Computed values

PbSiN2 (P3m1) by PBE+D3(BJ) -> volume 15.0 Å³ per atom
lead zirconate (Amm2), (001)-plane biaxial strain: +1% by PET-MAD-S 1.6 (machine-learned potential) -> energy relative to the unstrained cell 2.452 meV/atom, mean in-plane stress, positive in tension 2.662 GPa
InGaN2 (P-4m2) by GW (G0W0@PBE) -> calculated band gap 0.90 eV [experimental value: In0.5Ga0.5N (alloy, wurtzite, P63mc): band gap = 1.75 eV (film, 295 K, optical absorption)]
In4Al4P4Sb3As (R3m), (0001)-plane biaxial strain: +1% by r²SCAN -> volume 27.0 Å³ per atom
Ga4TeSeS2 (P3m1), (0001)-plane biaxial strain: -1% by PET-MAD-S 1.6+D3(BJ) (machine-learned potential) -> energy relative to the unstrained cell 1.803 meV/atom, mean in-plane stress, positive in tension -1.212 GPa
lead metastannate (Amm2), under biaxial strain of +2.25% in the (010) plane, other dimensions fixed by r2SCAN+rVV10 -> calculated band gap 1.05 eV [experimental value: unstrained PbSnO3 (Fd-3m): band gap = 2.8 eV (powder, UV-vis diffuse reflectance)]
carbon (Fd-3m), (001)-plane biaxial strain: -1.5% by PBE+D4 -> hole mass (harmonic mean over directions) 0.337 m_e, energy relative to the unstrained cell 9.521 meV/atom, mean in-plane stress, positive in tension -18.52 GPa [experimental value: C (diamond, Fd-3m): hole mass = 1.1 m_e (single crystal, 1e+16 carriers per cm³, 300 K, type IIb, p-type, optical)]
Co2AgAl (P-6m2) by GGA-PBE -> Drude plasma energy (along c) 4.801 eV, resistivity times mean free path, ρλ (mean over directions) 11.60 10⁻¹⁶ Ω m², resistivity times mean free path, ρλ (in the basal plane) 11.73 10⁻¹⁶ Ω m², resistivity times mean free path, ρλ (along c) 11.36 10⁻¹⁶ Ω m²
Ni12AsP2 (Pm) by GGA-PBE -> lattice constant a 4.485 Å, lattice constant b 6.691 Å, lattice constant c 5.735 Å, β of the conventional cell 93.60 °
MnSe2O6 (P2_1/c), +3% uniaxial deformation along [001] by r²SCAN -> longest distance from Se to its first shell of neighbours 1.740 Å, mean transverse strain -0.988 %
Sn2SiGeO8 (Immm), (001)-plane biaxial strain: -1.5% by rigid-ion Morse (force field) -> volume 10.1 Å³ per atom
cubic cadmium sulfide (F-43m), -1% uniaxial deformation along [001] by GGA-PBEsol -> energy relative to the unstrained cell 0.217 meV/atom, uniaxial stress, positive in tension -0.265 GPa
LiNbO3-type magnesium metasilicate by r²SCAN -> mean electron effective mass 0.42 electron masses
CaLuAl4Ge4 (P2/m), at the lattice parameters of SrLuAl4Ge4 by GGA-PBE -> mean distance to the nearest neighbour 2.656 Å, mean distance from the Ca site to its 12 nearest neighbours 3.292 Å
GeZrO3 (P4mm) by GGA-PBEsol -> calculated smallest direct gap 2.220 eV
Sn2SSe3 (P3m1) by PBE+D3(BJ) -> calculated band gap 0.53 eV
D019 Ti3Sn (P63/mmc) by GGA-PBEsol -> lattice constant a 5.833 Å, lattice constant c 4.697 Å, density 6.294 g/cm³, mean distance to the nearest neighbour 2.881 Å [experimental value: a = 5.916, c = 4.764 Å (D0_19, Ni3Sn type), density = 6 g/cm³]
alpha-silicon nitride by PBE0@PBE -> calculated smallest direct gap 6.901 eV [experimental value: optical gap = 5.6 eV (powder, diffuse reflectance edge)]
GeSi5N8 (I-4), under 12 GPa pressure by GGA-PBEsol -> lowest optical phonon at the zone centre (negative if imaginary) 212.4 cm⁻¹, mean electronic relative permittivity 4.802, long-wavelength refractive index (mean over directions) 2.191, birefringence (extraordinary less ordinary index) -0.002
Zr2Ni (I4/mcm) by GGA-PBEsol -> lattice constant a 6.421 Å, lattice constant c 5.150 Å, density 7.543 g/cm³, mean distance to the nearest neighbour 2.676 Å [experimental value: a = 6.483, c = 5.267 Å (CuAl2 (C16) type, 298 K), density = 7.234 g/cm³ (single crystal, 293 K)]
zinc metasilicate (Imm2), -1% uniaxial deformation along [010] by rigid-ion Morse (force field) -> volume 9.0 Å³ per atom [experimental value: unstrained ZnSiO3 (C2/c): volume = 11.05 Å³/atom (diffraction)]
InGa2As3 (P3m1) by GGA-PBEsol (remark: without LO-TO splitting) -> highest zone-center phonon frequency 254 cm⁻¹
Al3SbAs2 (P3m1) by RPBE -> mean electron effective mass 0.11 electron masses
InBN2 (P-4m2) by HSE -> calculated band gap 1.99 eV
TiPbCSn (P3m1) by GGA-PBEsol -> net magnetic moment 0.26 μB per atom
MgZn3O4 (Cm) by PBE0@PBE -> calculated band gap 3.76 eV [experimental value: Mg0.25Zn0.75O (alloy, wurtzite, P63mc): band gap = 3.8 eV (film, 300 K, optical absorption)]
antimony sulfobromide (Pnma) by PBE+D3(BJ) -> calculated band gap 1.62 eV [experimental value: band gap = 2.22 eV]
AlBN2 (P3m1), -1.2% biaxial strain in the (0001) plane by MACE-MPA-0 (machine-learned potential) -> energy relative to the unstrained cell 4.018 meV/atom, mean in-plane stress, positive in tension -6.579 GPa
Li12Mn4SO11 (Amm2) by r²SCAN (remark: not the ground state) -> calculated band gap 0.32 eV
W2Cr5N7 (P-6m2) by r²SCAN -> volume 8.8 Å³ per atom
HfZn (Pm-3m) by GGA-PBEsol -> density 11.71 g/cm³, mean distance to the nearest neighbour 2.822 Å, lattice constant a 3.258 Å, mean distance from the Hf site to its 8 nearest neighbours 2.822 Å
Mg3Zn3SSe5 (P3m1) by PET-OMAD-S (machine-learned potential) -> elastic constant C44 13.03 GPa, Poisson's ratio (Hill average) 0.350, longitudinal speed of sound in a polycrystal 4.360 km/s, transverse speed of sound in a polycrystal 2.095 km/s, elastic Debye temperature 244.4 K